At the rVV10 level, TaMo3Se6Te2 (Cm) shows a mean atomic volume of 23 Å^3/atom. According to r2SCAN, LuSb2O4Cl (P4/mmm) has a mean atomic volume of 15 Å^3/atom. According to PBEsol, Ba4Sn3Ge9 (Cm) has a mean atomic volume of 25 Å^3/atom. According to r2SCAN, Fe2Rh5Si (Pbam) has a mean atomic volume of 13 Å^3/atom. At the r²SCAN+D3(BJ) level, TiMoReS6 (Cm) (+2.4% uniaxial strain along [100]) shows a mean atomic volume of 18 Å^3/atom. According to PBEsol, FeHg2SeTe2 (C2/m) (remark: doubtful: the cells may differ in a second way, such as a distortion that only some of them made, so their differences needn't come from the stated change) has a mean atomic volume of 24 Å^3/atom. At the PET-OMat-S (machine-learned potential) level, Hf2V6SiGe3 (C2) shows a mean atomic volume of 15 Å^3/atom. According to r2SCAN, PbSi5Ge6 (P3m1) (at 0.5 GPa) has a mean atomic volume of 23 Å^3/atom. At the PBEsol level, Cs2ZnCl3F2 (Amm2) (+1% uniaxial strain along [010]) shows a mean atomic volume of 26 Å^3/atom. At the r2SCAN level, PtRh3Al (Imm2) shows a mean atomic volume of 14 Å^3/atom. At the PBEsol level, BeHg4Se3S2 (Imm2) (at 2 GPa) shows a mean atomic volume of 24 Å^3/atom. According to MACE-MPA-0 (machine-learned potential), Au6Si2O7 (C2/m) has a mean atomic volume of 15 Å^3/atom. According to r2SCAN, FeNi4PdSb (P4/mmm) has a mean atomic volume of 14 Å^3/atom. At the r2SCAN level, Al3B3Sb4As2 (P3m1) shows a mean atomic volume of 22 Å^3/atom. At the BEEF-vdW level, Hg2CdTe3 (P-3m1) shows a mean atomic volume of 30 Å^3/atom. Measurements on ZnS (P63mc) find a volume of 19.81 Å³/atom (diffraction). At the CHGNet 0.3.0 (machine-learned potential) level, ZnS (P63/mmc) shows a mean atomic volume of 17 Å^3/atom.